According to r²SCAN, Y3NiSn2 [Pnma, no. 62] has an average volume of yttrium atoms by Bader partitioning of 18.3 Å3, an average volume of nickel atoms by Bader partitioning of 21.5 Å3 and an average volume of tin atoms by Bader partitioning of 38.3 Å3.

According to r²SCAN, the 119Sn Mössbauer spectrum of Tb2SnS5 [Pbam] has a Sn Mössbauer isomer shift with respect to CaSnO3 or SnO2 of 1.22 mm/s, an electric quadrupole splitting at the tin nucleus of -0.28 mm/s, an electric field gradient (EFG) Vzz at tin nuclei of 3.13 ×10²¹ V/m² and a Sn-site field-gradient asymmetry parameter of 0.68.

According to r²SCAN, Zr5RhSb3 [P63/mcm] has a Re(ε) at 633 nm of 3.3 and an imaginary part of the relative permittivity at 633 nm of 22.

At the r²SCAN level, MgPt12B4 [Im-3, no. 204] shows a reflectivity at 450 nm of 45 %, a reflectivity at 550 nm of 59 %, a reflectivity at 633 nm of 62 % and a reflectivity at 650 nm of 63 %.

At the r²SCAN level, Ba3TaNb4O15 [P4/mbm] shows a computed band gap Eg of 0.00 eV.

According to r²SCAN, Ba2Pd4SnAs3 [P-4m2, no. 115] has a bandgap calculated with spin–orbit coupling (SOC) of 0.00 eV.

At the r2SCAN+U level, manganese aluminate [Imma, no. 74] shows a linear pressure coefficient of Eg of 13.2 meV/GPa, a computed slope of Eg versus the natural logarithm of volume of -2.71 eV, a computed direct band gap deformation potential ∂Eg,dir/∂ln V of -2.71 eV, a slope of ln(magnetic moment) vs. ln(volume) of 0.10 and an inverse volume compressibility of 205 GPa. When MnAl2O4 (Fd-3m) is measured, the bulk modulus is 200 GPa (single crystal, Brillouin scattering).

At the r2SCAN+rVV10 shifted to the HSE06 gap level, ZnIn2F4 [P2_1/m, no. 11] shows a real part of the refractive index at 589 nm with the electric field 26° off the a axis of 2.26, a refractive index n for 589 nm light polarised at 20° to the c axis of 2.83 and an index of refraction for b-polarized light (589 nm) of 3.19.

According to r²SCAN, Ca3CuGa3Sn2 [P-62m, no. 189] has a N(EF) of 0.23 per eV per atom.

According to r2SCAN+rVV10, SnTaTe2 [P-6m2, no. 187] has an average imaginary part of the interband relative permittivity (800–2500 nm) of 15.

At the r²SCAN level, TiP2O7 [P21] shows an electron DOS mass mde of 4.9 m₀, a conduction band effective density of states Nc at room temperature of 2.7e+20 per cm³, an energy of the next conduction band above the lowest one of 0.02 eV, a hole effective mass of 8.3 m₀, a mh* (DOS) of 10 m₀ and an effective density of states in the valence band at room temperature of 8.2e+20 per cm³.

According to r2SCAN+rVV10, La3SbPO [P2_1/m, no. 11] has a N(EF) including spin-orbit coupling of 0.42 per eV per atom.

At the HSE06 level, defect chalcopyrite CdAl2Te4 shows a computed Eg (direct) of 2.58 eV, a bandgap calculated with spin–orbit coupling (SOC) of 2.28 eV and a computed spin-orbit-corrected direct band-gap energy of 2.28 eV.

According to HSE06, Y5IrS4 [I4/mmm, no. 139] has a bandgap calculated with spin–orbit coupling (SOC) of 0.00 eV.

According to r²SCAN, ScPdSi [P-62m, no. 189] has a volume of 16.4 Å^3/atom.

According to r²SCAN, β-sodium monouranate [Pbca, no. 61] has an electron occupation of the 6d subshell per uranium atom of 1.7, a VBM-referenced center of mass of the occupied U 6d partial DOS of -3.16 eV, an electron occupation of the 5f subshell per uranium atom of 2.5, a VBM-referenced center of mass of the occupied U 5f partial DOS of -1.77 eV, an electron occupation of the 2p subshell per oxygen atom of 4.7 and a VBM-referenced center of mass of the occupied O 2p partial DOS of -2.01 eV.

According to r²SCAN, K4Y3ScO8 [R-3m, no. 166] has an energy above the convex hull of 17 meV atom⁻¹, a crystal binding energy relative to isolated atoms of 5.66 eV per atom and a calculated density of 4.01 g/cm3.

At the r2SCAN+rVV10 level, Tl5YBr8 [P1] shows a computed Eg (direct) of 3.26 eV and a bandgap calculated with spin–orbit coupling (SOC) of 2.88 eV.

At the r²SCAN level, Pd3Au4Bi [Immm] shows an ε″ (interband, 0.5 eV) of 68, an ε″ (interband, 0.75 eV) of 55, an ε″ (interband, 1 eV) of 34, an ε″ (interband, 1.25 eV) of 27, an ε″ (interband, 1.5 eV) of 23 and an ε″ (interband, 2 eV) of 15.

At the r²SCAN level, Fe2MnGa [P4/mmm, no. 123] shows a Re(ε) at 633 nm of -4.8 and an imaginary part of the relative permittivity at 633 nm of 21.

At the r²SCAN level, Ir5CuGa6 [P2/m] shows an ε″ (interband, 3 eV) of 13 and an ε″ (interband, 5 eV) of 7.4.

According to r2SCAN+U, MnSc2TiO6 [P2_1/c, no. 14] has an electron occupation of the 3d subshell per manganese atom of 5.2, a VBM-referenced center of mass of the occupied Mn 3d partial DOS of -2.83 eV, an electron occupation of the 3d subshell per scandium atom of 1.2, a VBM-referenced center of mass of the occupied Sc 3d partial DOS of -4.34 eV, an electron occupation of the 3d subshell per titanium atom of 1.9 and a VBM-referenced center of mass of the occupied Ti 3d partial DOS of -4.81 eV.

At the r²SCAN level, HfNi2ZnSb2 [I-42d, no. 122] shows a resistivity × MFP, worst axis of 378 ×10⁻¹⁶ Ω m².

According to r²SCAN, Ba2CaZn [P4/mmm, no. 123] has an absorption cross section per particle volume (C_abs/V) for a small sphere immersed in water, 400 to 700 nm of 47 μm²/μm³ and an absorption cross section per particle volume (C_abs/V) for a small sphere immersed in water, 700 to 1350 nm of 7.5 μm²/μm³.